Computed values

compound & symmetry & functional & static dielectric constant & experimental value \\
\hline
HfZrO$_4$ & P-4m2, No. 115 & DFT-r2SCAN & 75 & Hf0.5Zr0.5O2 (orthorhombic Pca2_1 (ferroelectric), Pca21): static permittivity = 32 (film, 10 nm, 300 K, capacitance-electric field measurement) \\
BaYTiN3 & C2/c & HSEsol & 29 & - \\
Ba$_2$AlSbTe$_5$ & Pnma, No. 62 & r²SCAN+rVV10 & 14 & - \\
Ag3Ir5S9 & R-3 & DFT-HSE06 & 11 & - \\